Compound; Symmetry; measured; Method; Result
Ca3AgAl3Ge2; P-62m; -; r²SCAN; average volume per atom 21.0 Å3/atom
MgVSi2O6; C2/c; -; r2SCAN+U; "energy above the ground-state hull 21 meV/atom; density 3.41 g cm⁻³"
CeZrN2Te; P2_1/m; -; r2SCAN + SOC; "VB spin splitting 0.00 meV; k-linear spin-splitting coefficient of the valence band 0.00 eV Å; SOC-induced conduction-band spin splitting 0.00 meV; CB spin-splitting coefficient α 0.00 eV Å"
MgHfWO6; P42nm; -; r²SCAN; "elastic shear modulus 94.9 GPa; modulus of elasticity 243 GPa; Poisson's ratio (μ) 0.28; density 7.73 g cm⁻³; bulk modulus B 184 GPa; universal anisotropy factor AU 1.2"
YTaSn; P4/nmm; -; r²SCAN; "450 nm reflectance 51 %; 550 nm reflectance 48 %; 633 nm reflectance 49 %; 650 nm reflectance 50 %"
LiCmP4O12; C2/c; -; r²SCAN; "energy above the ground-state hull 0.0 meV/atom; atomization energy per atom 5.57 eV/atom; density 4.14 g cm⁻³; net magnetic moment 7 μB per formula unit; E_form (SOC) -2.625 eV/atom"
copper nitride; Pm-3m; bulk modulus = 114 GPa (powder, synchrotron X-ray diffraction in a diamond anvil cell); r²SCAN; "bandgap pressure coefficient αP -26.9 meV/GPa; calculated slope of Eg versus the natural logarithm of volume 3.47 eV; calculated direct band gap deformation potential ∂Eg,dir/∂ln V 3.15 eV; bulk modulus B 129 GPa"
Cs2PdAuO4; Amm2; -; r²SCAN; "electron density-of-states effective mass 4.7 m_e; Nc at 300 K 2.5e+20 per cm³; energy of the next same-spin conduction band above the lowest conduction band 0.02 eV; spin splitting between the conduction band edges 1.80 eV; mh* 1.5 m_e; DOS effective mass m*_DOS (holes) 2.5 m_e"